Computed values

[DFT (r2SCAN)] ZnPbS₂ (space group No. 166), pressurized to 1.5 GPa: lattice constant a = 3.833 Å, length of lattice vector c = 19.43 Å, crystal density = 6.786 g/cc, average nearest-neighbour interatomic distance = 2.666 Å, average S-site bond length (6 nearest neighbors) = 2.752 Å
[MS-B86bl] IrBa₂O₄ (space group No. 139): DOS within ~0.2 eV of EF = 0.542 states/eV per atom
[MGGAC] Ga₂Y₂Se (space group No. 166), -1.5% isotropic strain within the (0001) plane: DOS within ~0.2 eV of EF = 0.189 states/eV per atom
[MGGAC] Cs₃SO₄H (space group No. 215), fixed Cs₃SO₄F cell: electron band mass = 0.57 m_e
[DFT-PBEsol] Ta₅MgO₁₂ (space group No. 5) (remark: doubtful: a missing or small moment may come from starting with too little spin, or none): calculated E_gap = 0.00 eV
[MACE-MPA-0 (machine-learned potential)] ordered Zr₁.₅Ti₁.₅Ga (space group No. 187): elastic stiffness constant C44 = 58.25 GPa, isotropic Poisson ratio (VRH) = 0.402
[SCAN] Ga2Te5 (space group I4/m): calculated E_gap = 1.16 eV; vs observed: Ga2Te5 (I4/m): smallest direct gap = 1.36 eV (film, optical absorption corrected for scattering)
[PET-OMAD-S (machine-learned potential)] GaY₃O₆ (space group No. 36): cell volume per atom = 13.0 A^3/atom